Q: What does RPA give for ZrIr (Pm-3m, no. 221) (at the r2SCAN geometry) (remark: from hcp Zr)?
A: The formation energy is -0.8 eV/atom.

Task: estimate the r²SCAN-L result for Ba6SbB3S12 (P21/c).
Answer: lattice constant a 12.939 Å, lattice constant b 21.150 Å, lattice constant c 8.476 Å and cell angle β 101.94 degrees

Task: estimate the r²SCAN, Reuss's bound, as under hydrostatic pressure result for rhombohedral bismuth telluride (R-3m, no. 166).
Answer: bulk modulus 13 GPa
Experimentally, Bi2Te3 (R-3m) has a bulk modulus of 28.1 GPa (powder, equation-of-state fit below 3.2 GPa).

Task: estimate the BLYP result for spinel mercury chromium sulfide (remark: the same as without the splitting, since it is a metal in BLYP).
Answer: highest phonon at Γ with LO-TO splitting 342 cm⁻¹